{"compound": "WMoS₄", "space_group": "Cm, monoclinic", "method": "PET-OMat-S (machine-learned potential)", "remark": "doubtful: it includes the strain energy of another functional's geometry", "ΔE_f [eV/atom]": -0.84}
{"compound": "CdSnS", "space_group": "P3m1, trigonal", "method": "DFT (r2SCAN)", "mass density [g/cm³]": 6.095, "average nearest-neighbour interatomic distance [Å]": 2.793, "length of lattice vector a [Å]": 3.894, "avg. NN distance at the Cd site (6 neighbors) [Å]": 2.926}
{"compound": "Sr₄CaZn", "space_group": "P4/mmm, tetragonal", "method": "hybrid DFT (HSE06)", "average volume per atom [Å³/atom]": 45.6}
{"compound": "Hf₄Fe₃Zn", "space_group": "P4/mmm, tetragonal", "method": "SevenNet-l3i5 (machine-learned potential)", "B_0 [GPa]": 159}
{"compound": "SrMn3O4", "space_group": "Cmmm", "method": "WC", "calculated VBM–CBM gap [eV]": 0.00}
{"compound": "pre-perovskite PbTiO₃", "system": "-1.2% uniaxial deformation along [001]", "method": "MACE-MPA-0 (machine-learned potential)", "average volume per atom [Å³/atom]": 15.4, "expt.": "unstrained PbTiO3 (I4/m): volume = 14.65 Å³/atom (293 K, diffraction)"}
{"compound": "NbSn3S2Se6", "space_group": "P3m1", "method": "r²SCAN+rVV10", "average volume per atom [Å³/atom]": 24.5}
{"compound": "LiNbSe₃", "space_group": "R3̄, rhombohedral", "method": "MACE-MPA-0 (machine-learned potential)", "average volume per atom [Å³/atom]": 22.8}
{"compound": "Sr2Ca3Ni2", "space_group": "C2/m", "method": "optB86b-vdW", "density of electronic states g(E) within roughly 0.2 eV on either side of the Fermi level [states/eV per atom]": 0.555}
{"compound": "PdPt₂AsTe", "space_group": "P2₁/m, monoclinic", "method": "AM05", "density of electronic states g(E) within roughly 0.2 eV on either side of the Fermi level [states/eV per atom]": 0.483}
{"compound": "Pt₅CuP", "space_group": "P4/mmm, tetragonal", "method": "DFT (LDA)", "ΔE_f [eV/atom]": -0.23}
{"compound": "MnN₂Se₂", "space_group": "P3̄m1, trigonal", "method": "hybrid DFT (HSE06)", "remark": "doubtful: it includes the strain energy of another functional's geometry", "ΔE_f [eV/atom]": -0.29}
{"compound": "RhNi4", "space_group": "I4/mmm", "system": "+1% biaxial strain in the (001) plane", "method": "DFT (r2SCAN)", "average volume per atom [Å³/atom]": 11.4}
{"compound": "W₃VS₆Se₂", "space_group": "P3m1, trigonal", "method": "r²SCAN+D3(BJ)", "density of electronic states g(E) within roughly 0.4 eV on either side of the Fermi level [states/eV per atom]": 0.088, "electron spin polarization in an energy window around E_F [%]": -49.98, "highest spin moment of any atom [μ_B]": 0.887}
{"compound": "Rb₄ZnCdGeSn", "space_group": "Cm, monoclinic", "system": "ordered Cm structure with 67% unlike-atom pairs", "method": "DFT-PBEsol", "relative energy taking the Cm atomic ordering with 100% unlike-species pairs as zero [meV/atom]": 1.460}
{"compound": "Cd4As3P5", "space_group": "P1", "method": "revM06", "calculated VBM–CBM gap [eV]": 3.27}
{"compound": "Fe₂AuCo₂NiGa₂", "space_group": "P4̄m2, tetragonal", "method": "SevenNet-l3i5 (machine-learned potential)", "remark": "without LO-TO splitting", "top zone-centre optical mode [1/cm]": 262}
{"compound": "Hf₈Pt", "space_group": "I4/mmm, tetragonal", "method": "SevenNet-l3i5 (machine-learned potential)", "elastic constant C11 [GPa]": 109.4, "elastic constant C12 [GPa]": 112.7, "elastic constant C13 [GPa]": 109.8, "elastic constant C33 [GPa]": 127.7, "elastic constant C44 [GPa]": 29.90}
{"compound": "SbAuF₆", "space_group": "R3̄, rhombohedral", "system": "same cell size and shape as RuAuF₆", "method": "DFT (r2SCAN)", "calculated lowest direct bandgap [eV]": 0.702}
{"compound": "MgCdZnHgTe₄", "space_group": "Pmm2, orthorhombic", "method": "DFT-PBEsol", "average volume per atom [Å³/atom]": 32.3}
{"compound": "MnBSi", "space_group": "P2₁/m, monoclinic", "method": "optPBE-vdW", "density of electronic states g(E) within roughly 0.2 eV on either side of the Fermi level [states/eV per atom]": 0.202}
{"compound": "Pd₂AuTe₆", "space_group": "P3̄1m, trigonal", "system": "ordered P3̄1m structure with 33% unlike-atom pairs", "method": "DFT-PBEsol", "average volume per atom [Å³/atom]": 24.3}
{"compound": "Cs₂NbBr₄I₂", "space_group": "I4/mmm, tetragonal", "method": "DFT-PBEsol", "ΔE_f [eV/atom]": -1.40}
{"compound": "Ag₂Li₂TiS₄", "space_group": "I4̄2m, tetragonal", "system": "+2% uniaxial deformation along [001]", "method": "PBE0", "calculated VBM–CBM gap [eV]": 3.70}